MACE-MPA-0 (machine-learned potential) predicts that Pt4Al3Ge (R3) has a cell volume per atom of 14.9 Å³/atom.
GFN1-xTB (tight binding) gives Si$_2$GeC (P$\bar{4}$m2, no. 115) a cell volume per atom of 16.3 Å³/atom.
DFT-PBE gives nickel disilicide (NiSi$_2$) (Fm$\bar{3}$m, no. 225) a cell volume per atom of 13.5 Å³/atom. In experiments on it, the volume is 13.17 Å³/atom (diffraction).
DFT-PBEsol gives Si3C2Ge (I-4m2) a cell volume per atom of 13.1 Å³/atom.